Calculated properties

Q: What does PBE0 give for BiTaO4 in Pnna?
A: The high-frequency dielectric constant is 4.92.

Q: What does r2SCAN with spin-orbit coupling, by independent particles and with the shift to HSE06's gap give for B1 potassium iodide (r2SCAN+rVV10 optimized structure)?
A: The high-frequency dielectric constant is 2.97.
Experiment gives KI (Fm-3m) an electronic permittivity of 2.69 (rock-salt, square of optical refractive index).

Task: estimate the PBEsol result for hardystonite (Ca2ZnSi2O7).
Answer: high-frequency dielectric constant 3.10

Task: estimate the RPBE result for monoclinic BaTe4O9 in C2/c, #15.
Answer: high-frequency dielectric constant 3.98

Task: estimate the BLYP result for Li2SO4·H2O in P21.
Answer: high-frequency dielectric constant 2.20

Q: What does HSEsol give for oldhamite (calcium sulphide)?
A: The high-frequency dielectric constant is 4.56.

Task: estimate the r2SCAN result for NaBrO3 in P213 (on the r2SCAN+rVV10 structure).
Answer: high-frequency dielectric constant 2.73

Task: estimate the r2SCAN+D3 result for kyawthuite (bismuth antimonate) in C2/c, #15.
Answer: high-frequency dielectric constant 4.98

Task: estimate the B3LYP result for triclinic dipotassium dimolybdate (K2Mo2O7) in P-1, #2.
Answer: high-frequency dielectric constant 2.89

Task: estimate the PBE+U result for rutile manganese difluoride in P4_2/mnm, #136.
Answer: high-frequency dielectric constant 2.41
Measurements on it find an electronic permittivity of 2.25 (rutile, single crystal, along c, infrared reflectivity).

Q: What does RPBE give for chalcopyrite cadmium silicon diarsenide?
A: The high-frequency dielectric constant is 14.3.
As measured, it has an electronic permittivity of 11.6 (in the basal plane).

Task: estimate the r2SCAN with independent particles and HSE06's gap result for cubic BZO in Pm-3m, #221 (at the r2SCAN geometry).
Answer: high-frequency dielectric constant 4.14
As measured, it has an electronic permittivity of 4.

Q: What does PBEsol+U give for perovskite rubidium cobalt trifluoride (r2SCAN+rVV10 optimized structure) (remark: on the structure from r²SCAN+rVV10)?
A: The high-frequency dielectric constant is 2.70.
Experiment gives it an electronic permittivity of 2.18 (infrared reflectivity fit).

Q: What does r2SCAN+D3 give for orthorhombic diindium tritelluride (In2Te3) in Imm2, #44?
A: The high-frequency dielectric constant is 9.09.

Task: estimate the r2SCAN result for HgIn2Te4 in I-42m (on the r2SCAN+D4 structure).
Answer: high-frequency dielectric constant 9.73
Measurements on it find an electronic permittivity of 8.53 (defect stannite, single crystal, along c, 300 K, infrared reflectivity).

Q: What does HSE06 give for alpha-lithium iodate (at the r2SCAN geometry) (remark: on the structure from r²SCAN)?
A: The high-frequency dielectric constant is 3.29.
Experiment gives it an electronic permittivity of 3.61 (in the basal plane, measured optical dielectric tensor).